crystal; space group; case; functional; remark; result; experiment
MgBa2O2Cl2; No. 12; -; r²SCAN; -; E_form -2.8 eV per atom; -
NaTlInNbTe4; I222; -; PET-OMat-S (machine-learned potential); -; "GH 4.34 GPa; Young's modulus (Voigt–Reuss–Hill average) 11.95 GPa; νH 0.377; polycrystalline longitudinal sound velocity 1.988 km/s; polycrystalline shear wave velocity 0.882 km/s; Debye temperature (elastic) 90.43 K"; -
YLiSSe; Cmm2; -; MACE-MPA-0 (machine-learned potential); without LO-TO splitting; highest optical phonon frequency at Γ 334 cm^-1; -
Mg2Pb3S3Se2; R-3m; -; HSE06; -; E_form -0.9 eV per atom; -
Au2RbCs3P2; No. 6; -3% isotropic strain within the (001) plane; PBEsol; doubtful; static dielectric constant 14; -
Sc2NaRbS4; No. 187; -; DSH; -; calculated min. direct gap 4.441 eV; -
ZrKAsO5; No. 15; -; LDA; -; calculated min. direct gap 3.069 eV; -
SrH2SnO2BrCl; No. 8; -; r²SCAN; -; me* 0.74 mₑ; -
GaGeIO6; No. 149; -; r²SCAN; -; hole conductivity effective mass (directional harmonic mean) 0.560 mₑ; -
Pb2SrO2I2; No. 12; (001) biaxial strain, ε∥ = +3%, ε⊥ = 0; HSE06; -; calculated electronic band gap 3.4 eV; -
B2PAs; No. 115; at a pressure of 4 GPa; r2SCAN+D3(BJ); -; average volume per atom 12 Å^3/atom; -
Ta3Pd2; I4/mmm; -; HSE12s; -; calculated electronic band gap 0.0 eV; -
BaCa5Si2O2; Imm2; -; r²SCAN; -; average bond length from Ba to its 2 closest atoms 2.639 Å; -
SnAl2BaO6; No. 164; -; SG4; -; "ε∞ (isotropic average) 4.109; long-wavelength index of refraction (isotropic average) 2.027"; -
ZrTiNiSi3; Amm2; -; PET-OMat-S (machine-learned potential); -; average volume per atom 15 Å^3/atom; -
Heusler HfCu2Al; Fm-3m; -; r²SCAN; -; "mass per unit volume 9.449 g cm⁻³; average nearest-neighbour interatomic distance 2.667 Å; unit-cell parameter a 6.160 Å; mean distance between the hafnium site and the 8 closest atoms 2.667 Å"; a = 6.172 Å
Ag3In2Sr; No. 191; -; optB88-vdW; doubtful: it includes the strain energy of another functional's geometry; E_form -0.2 eV per atom; -
HfSnSi2O8; No. 65; -; r²SCAN; -; hole conductivity effective mass (directional harmonic mean) 1.561 mₑ; -
SnHgAg2S4; No. 121; -; PET-OMat-S (machine-learned potential); -; average volume per atom 25 Å^3/atom; -
Ca2Pd4SiGeSb2; Amm2; -; SevenNet-0 (machine-learned potential); without LO-TO splitting; highest optical phonon frequency at Γ 299 cm^-1; -
GaCo2Ge; No. 225; (001) biaxial strain, ε∥ = +4.5%, ε⊥ = 0; HSEsol; -; "average DOS within approximately ±0.2 eV of the Fermi level 0.275 states/eV per atom; spin polarization near EF -24.88 %; largest atomic spin magnetic moment 1.122 μB; strain energy Es 52.06 meV per atom; average in-plane stress (tensile positive) 14.58 GPa"; -
NbNiSi; P4/nmm; -; PBEsol; -; bulk resistivity at room temperature 23 μΩ cm; -
LaSn; P21/m; -; r²SCAN; -; average DOS within approximately ±0.4 eV of the Fermi level 0.726 states/eV per atom; -
TiNaKRbOF5; No. 44; -; PBEsol; -; calculated min. direct gap 4.147 eV; -
InKS; No. 11; -; PET-OMat-S (machine-learned potential); -; average volume per atom 32 Å^3/atom; -
NiMnTaTi; No. 216; -0.5% isotropic strain within the (001) plane; r2SCAN+SOC; -; calculated electronic band gap 0.0 eV; -
AlPtSr2; No. 160; uniaxially strained by +1% along [11-20]; PBEsol; -; average volume per atom 33 Å^3/atom; -
SnMnSr2O6; No. 87; (001) biaxial strain, ε∥ = +2.4%, ε⊥ = 0; PET-OMat-S (machine-learned potential); -; "strain energy Es 13.64 meV per atom; average in-plane stress (tensile positive) 6.757 GPa"; -
NiCu3La6; No. 38; uniaxially strained by -0.5% along [010]; HSE06; -; calculated electronic band gap 0.0 eV; -
InZn2LiO4; No. 121; -; PBEsol; without LO-TO splitting; highest optical phonon frequency at Γ 566 cm^-1; -
Sc2SiGeSe6; No. 146; -3% isotropic strain within the (0001) plane; r2SCAN+D3(BJ); -; "strain energy Es 17.77 meV per atom; average in-plane stress (tensile positive) -4.043 GPa"; -
Au3Ag3Pt2; No. 69; -; HSE06; doubtful: the cell and its end members may not have kept one structure; enthalpy of mixing ΔH_mix from the Pm-3m end members PtAg3 and PtAu3 -35.74 meV per atom; -